First-principles data

Within r2SCAN, Rh2Ir2Cu (0001) (No. 164) (slab: large) is found to have a H2O adsorption energy (r2SCAN) of -0.48 eV.

Within HSEsol, Zn16Ge15Sb32Po (No. 81) is found to have a ρ_calc of 5.72 g/cm^3 and a formation energy ΔE_cp relative to the most competing phases of 46 meV/atom.

Within r²SCAN+rVV10, the (10-11) surface of AlGeSe (R-3m) (remark: perhaps lowered by a distortion) is found to have an E_surf of 0.82 J m-2.

Experiment gives Ta2O5 (phase not stated) a formation enthalpy of -489 kcal/mol, or -3.029 eV/atom (298 K). Within r²SCAN+rVV10, tantalum(V) oxide (Ta2O5) (No. 139) is found to have an enthalpy of formation of -2.97 eV atom⁻¹.

In4SeS5 (Pmmn) was studied in HSE06 with spin-orbit coupling where it matters, at 300 K, where its hole density-of-states effective mass (HSE06) equals 1.69 m_e.

Ca2GeSiN4 (No. 82) was studied in HSE06, where its theoretical direct band gap equals 5.05 eV.

Within r2SCAN, TiAgGe2 (No. 2) is found to have a net magnetic moment μ of 0.00 μB/atom.

In the lab, SnSe (Fm-3m) shows a volume of 27.27 Å³/atom (diffraction). Within r²SCAN+rVV10, rock-salt SnSe (Fm-3m) is found to have a mean atomic volume of 26.8 Å3/atom.

Li2HfI6 (No. 148) was studied in HSE06+D3, where its enthalpy of formation equals -1.20 eV atom⁻¹.

LaAl47Si16 (I4/mmm) was studied in r2SCAN, where its ρ_calc equals 3.06 g/cm^3, its formation energy ΔE_cp relative to the most competing phases equals 188 meV/atom, its cohesive energy per atom equals 3.71 eV atom⁻¹ and its Fermi-level density of states equals 0.39 per eV per atom.

Within PBEsol, Li6Zn6V5SbO24 (No. 1) is found to have an enthalpy of formation of -2.05 eV atom⁻¹.

NaReO3 (No. 221) was studied in PBEsol, where its net magnetic moment μ equals 0.00 μB/atom.

Within r²SCAN+rVV10, LuAcSe3 (No. 62) is found to have a net magnetic moment μ of 0.00 μB/atom.

Within r²SCAN+rVV10, Sr2CuSiH (No. 194) is found to have a ρ_calc of 3.96 g/cm^3, a formation energy ΔE_cp relative to the most competing phases of 53 meV/atom, a cohesive energy per atom of 3.46 eV atom⁻¹ and a Fermi-level density of states of 0.29 per eV per atom.

Within r2SCAN, Cs2ZrTe3O12 (No. 212) is found to have a bulk modulus K of 119 GPa.

The (013) surface of La2Si3 (Imm2) was studied in r2SCAN, where its E_surf equals 0.73 J m-2.

Cs2Li2SeS (No. 129) was studied in HSE06, where its theoretical direct band gap equals 3.45 eV, its theoretical fundamental gap including spin–orbit effects equals 3.34 eV, its ρ_calc equals 3.91 g/cm^3 and its formation energy ΔE_cp relative to the most competing phases equals 36 meV/atom.

NbWO5 (No. 62) was studied in r²SCAN+U, where its modulus of rigidity equals 52 GPa and its Young's modulus (Y) equals 141 GPa.

Within r2SCAN, a (100)-oriented surface of zirconium(II) chloride (ZrCl2) (No. 2) is found to have an adsorption energy of intact H2 (r²SCAN) of -0.19 eV.

BaSr8Mo3O18 (No. 1) was studied in r2SCAN, where its net magnetic moment μ equals 0.00 μB/atom.

Within derived from HSE06, and from the study of doping limits (r²SCAN+rVV10, against HSE06's band edges), GaAl3Sb4 (No. 215) is found to have a doping-limit window width of 2.07 eV.

Bi3InO6 (No. 148) was studied in r²SCAN+rVV10, where its enthalpy of formation equals -1.42 eV atom⁻¹.

TiCoCu2 (No. 59) was studied in r2SCAN, where its theoretical E_g equals 0.00 eV.

Within r2SCAN, Ga5O7 (No. 7) is found to have a mean atomic volume of 12.2 Å3/atom.

NiScTe2 (No. 53) was studied in r2SCAN, where its modulus of rigidity equals 13 GPa and its Young's modulus (Y) equals 34 GPa.

Within r²SCAN+rVV10, PtGe2Si3As2 (011) (No. 2) is found to have an E_surf of 1.14 J m-2.

Within the study of a defect (r²SCAN+rVV10, against HSE06's band edges), the S_Cl defect in hafnium(IV) chloride (HfCl4) (No. 13) is found to have a mid-gap defect formation energy in the most favourable chemical-potential limit of 1.04 eV.

Ti3PdSb7 (No. 62) was studied in r2SCAN, where its net magnetic moment μ equals 0.00 μB/atom.

Zr10Ir3Bi3O2 (No. 189) was studied in PBEsol, where its net magnetic moment μ equals 0.00 μB/atom.

Ga2GeO5 (C2/c) was studied in an optimally tuned hybrid (PBE-based), where its tuned short-range exact-exchange admixture equals 27.5 % and its WF spread Ω for the orbital used to tune the hybrid equals 0.91 Å².

Within r²SCAN+U, beta-sodium trioxovanadate(V) (No. 62) is found to have a modulus of rigidity of 22 GPa and a Young's modulus (Y) of 58 GPa.

Within r2SCAN, Ba2SrTi2O7 (No. 166) is found to have a mean atomic volume of 15.4 Å3/atom.